Calculated properties

r2SCAN+rVV10 run on (0 0 1) Ni₂Mn₂Th₅N₉ surface (#71) finished: E_vac − EF = 2.37 eV
the study of adsorption in HSE06 (starting from r2SCAN's structures) run on (1 1 0) columbite-type stannic oxide surface, slab: large finished: E_ads of OH (HSE06) = 1.62 eV
DFT (r2SCAN) run on Ti₇WN₈ (#215) finished: volume per atom = 9.6 Å3/atom
r2SCAN+rVV10 run on InGaSb2 (Pna21) finished: D_calc = 5.67 g/cc, energy relative to competing phases = 15 meV per atom, cohesion energy = 3.01 eV atom⁻¹
DFT (r2SCAN) run on TiVCo₂SnBi (#115) finished: volume per atom = 16.9 Å3/atom
DFT (r2SCAN) run on TlLaW₂O₈ (#3) finished: volume per atom = 14.4 Å3/atom
DFT (r2SCAN) run on K₈Sr₈BiV₇O₃₂ (#1) finished: surface oxygen vacancy formation energy = 0.43 eV
DFT (r2SCAN) run on LiGdCu8Cd2Sn4Se4S12 (Pm) finished: volume per atom = 21.7 Å3/atom
DFT (r2SCAN) run on Ta₉In₃N₄ (#193) finished: E_f = -0.74 eV atom⁻¹
DFT (r2SCAN) run on TaPt₉In₂ (#164) finished: net spin moment = 0.00 μB/atom
DFT (r2SCAN) run on wurtzite nickel monoxide finished: largest atomic magnetic moment = 1.49 μB, magnetisation μ0M = 0.00 T, energy gain of the FM state over the most stable alternative spin configuration = -65 meV per magnetic atom [experiment: NiO (Fm-3m): ordered moment = 2 μB (for Ni, bulk)]
evGW0 run on In3(PO4)2 (I-43d) finished: theoretical band gap Eg = 5.62 eV
HSE06+D3 run on NdTiO₂N (#19) finished: volume per atom = 11.6 Å3/atom
hybrid DFT (HSE06) run on LiMgZn12AlGeF32 (P1) finished: theoretical band-gap energy (incl. SOC) = 4.92 eV
DFT (PBEsol) run on Hf3Pt3In2Sb (Imm2) finished: bulk modulus = 147 GPa
r2SCAN+U run on Ba₂NiPtO₆ (#157) finished: E_f = -1.84 eV atom⁻¹
DFT (r2SCAN) run on NbPt (#129) finished: net spin moment = 0.00 μB/atom
r2SCAN+rVV10 run on (1 0 -2) Y₃MgONSe₃ surface (#11) (remark: may be polar) finished: E_surf = 0.91 J m-2
r2SCAN+rVV10 run on Ta2Ir2GaSb (I-42d), (110) surface finished: E_surf = 2.59 J m-2
DFT (r2SCAN) run on Mg₂Ti₅N₄ (#164) finished: E_f = -1.44 eV atom⁻¹
an estimate of Ce³⁺'s light (PBEsol ΔSCF and a learned potential's force constants) run on Cs₂CaH₄ (#139) finished: predicted Stokes shift ΔS of the Ce³⁺ activator = 0.32 eV, predicted full width at half maximum of each of the two Ce³⁺ emission sub-bands at 300 K = 335 meV
DFT (PBEsol) run on C49 hafnium disilicide (#63) finished: shear elastic modulus = 102 GPa, elastic modulus = 247 GPa
DFT (PBEsol) run on Hf₄ReZn₃ (#47) finished: E_f = -0.29 eV atom⁻¹
DFT (r2SCAN) run on Sc₆Ni₂Pd₅Al₁₆ (#139) finished: bulk modulus = 123 GPa